Simulation summary

When ZnAlSbTe in R3m (+2% uniaxial strain along [1-100], other dimensions held) is calculated with DFT (r2SCAN) (remark: without LO-TO splitting), the highest-frequency Γ mode without LO–TO splitting is 313 cm^-1.

When Y₃Ag₃ZrTe₈ in R3̄m is calculated with DFT-PBEsol, the mean atomic volume is 29.1 A^3/atom.

When PdSe₂F in C222₁ (+2% uniaxial strain along [100]) is calculated with DFT (r2SCAN) (remark: without LO-TO splitting), the highest-frequency Γ mode without LO–TO splitting is 319 cm^-1.

We ran DFT-PBEsol on Zr₂Zn₃Ga in Pmm2 and found that its softest optical mode frequency at q = 0 (negative if unstable) is 97.83 cm^-1.

When SiP in R3m is calculated with r2SCAN+D3(BJ), the relative energy E_rel (reference: R3̄m structure) is 0.41 meV/atom.

When SnPb₃S₃Se in Pmmm is calculated with DFT (r2SCAN) (remark: doubtful: the cell and its end members may not have kept one structure), the excess enthalpy over a mechanical mixture of Pmmm Pb₄S₃Se and Pmmm Sn₄S₃Se is 5.100 meV/atom.

We ran SevenNet-0 (machine-learned potential) on AlB2-type ScB₂ and found that its softest optical mode frequency at q = 0 (negative if unstable) is 307.3 cm^-1.

In experiments on unstrained Ba5Ta4O15 (P-3m1), the volume is 14.23 Å³/atom (diffraction). When Ba₅Ta₄O₁₅ in P3̄m1 (+1% biaxial strain in the (0001) plane) is calculated with PET-OMAD-S+D3(BJ) (machine-learned potential), the mean atomic volume is 14.0 A^3/atom.